TiZrSnSe₆ (R3)
functional: HSE06
theoretical energy band gap: 0.54 eV

Cu₂ZnSnSeTe₃ (Cm)
functional: HISS
remark: doubtful
theoretical energy band gap: 0.96 eV

LiSbS (P2₁/m)
functional: MACE-MPA-0 (machine-learned potential)
polycrystalline shear modulus in the Voigt-Reuss-Hill approximation: 11.13 GPa
Young's modulus E in the Hill approximation: 28.70 GPa
isotropic Poisson ratio (VRH): 0.289
polycrystalline longitudinal sound velocity: 3.224 km/s
polycrystalline transverse sound velocity: 1.754 km/s
Debye temperature derived from elastic moduli: 200.3 K

SrSc₂ZrO₆ (P3̄m1)
functional: PBEsol
polycrystalline shear modulus in the Voigt-Reuss-Hill approximation: 51.08 GPa
Young's modulus E in the Hill approximation: 137.6 GPa
C11: 209.2 GPa
C12: 110.3 GPa
C13: 116.4 GPa

HfFeNiSi₂ (I4̄m2)
functional: AM05
cell volume per atom: 13.1 Å3/atom

Bi₂AsSe₂ (C2/m)
functional: r²SCAN
cell volume per atom: 28.7 Å3/atom

TaPd₂Ga (P4/mmm)
functional: OFR2
formation enthalpy: -0.42 eV/atom

Hf₂PdAg₃ (P4mm)
functional: r²SCAN
cell volume per atom: 18.0 Å3/atom

CuGa₃P₂Se₂ (P4̄m2)
functional: PBEsol
B0: 78 GPa

Al₃NPAs (Imm2), under 5 GPa
functional: PBEsol
remark: without LO-TO splitting
highest phonon wavenumber at q = 0 (without LO–TO splitting): 544 cm-1

La₂CoSn (R3m)
functional: r2SCAN+rVV10
Fermi-surface average of vF: 2.460 10⁵ m/s

palmierite-type Ba₃Nb₂O₈ (R3̄m), -0.8% (0001) biaxial strain
functional: r²SCAN
cell volume per atom: 17.2 Å3/atom
measured: unstrained Ba3Nb2O8 (R-3m): volume = 17.29 Å³/atom (diffraction)

MgZn₅GeO₈ (Immm)
functional: MACE-MPA-0 (machine-learned potential)
B0: 144 GPa

Cd₅S₃Se₂ (I4̄m2)
functional: Stillinger-Weber (force field)
cell volume per atom: 25.9 Å3/atom

Sr2IrCd (Cm), +0.75% biaxial strain in the (001) plane
functional: PBEsol
density of states within about 0.2 eV of the Fermi energy: 0.701 states/eV per atom
Fermi-surface average of vF: 3.945 10⁵ m/s
ΔE vs. the undeformed cell: 1.265 meV per atom
direction-averaged in-plane stress σip (positive for tension): 0.785 GPa

HfIr₃ (Pm3̄m), under +1.5% shear between [001] and [110]
functional: TPSS
density of states within about 0.2 eV of the Fermi energy: 0.684 states/eV per atom
Fermi-surface average of vF: 4.932 10⁵ m/s

Ru₂NiAl₃ (P3̄m1), +3% (0001) biaxial strain
functional: PBEsol
density of states within about 0.2 eV of the Fermi energy: 0.245 states/eV per atom
ΔE vs. the undeformed cell: 28.75 meV per atom
direction-averaged in-plane stress σip (positive for tension): 11.57 GPa

Mn8C3N (C2/m)
functional: r²SCAN
net spin moment: 1.76 μ_B/atom

NaLiIn₂Se₄ (I4̄)
functional: PBEsol
cell volume per atom: 28.2 Å3/atom

Ca₄BaTe₅ (I4/mmm), in the Ca₄PbTe₅ lattice
functional: PBEsol
remark: doubtful
static dielectric constant ε0: 13.2

SrCd₂C₃N₆ (C2/m)
functional: PET-OMAD-S (machine-learned potential)
polycrystalline shear modulus in the Voigt-Reuss-Hill approximation: 21.46 GPa
Young's modulus E in the Hill approximation: 59.06 GPa
maximum phonon frequency at Γ (simulation cell): 2031 cm-1
enthalpy of mixing ΔH_mix from the R3̄m end members CdCN₂ and SrCN₂: 1.978 meV per atom
isotropic Poisson ratio (VRH): 0.376
polycrystalline longitudinal sound velocity: 5.041 km/s

Cd₄Hg₂S₃TeSe₂ (Cm)
functional: GW (G0W0@r2SCAN)
theoretical energy band gap: 0.71 eV

LiCo2Ge (Fm-3m)
functional: LDA
density of states within about 0.2 eV of the Fermi energy: 0.551 states/eV per atom
Fermi-surface average of vF: 3.942 10⁵ m/s
polycrystalline shear modulus in the Voigt-Reuss-Hill approximation: 112.7 GPa
Young's modulus E in the Hill approximation: 283.0 GPa
C11: 301.9 GPa
C12: 138.3 GPa

Ni₃CuPt₂ (C2/m)
functional: SevenNet-0 (machine-learned potential)
polycrystalline transverse sound velocity: 1.870 km/s
Debye temperature derived from elastic moduli: 269.0 K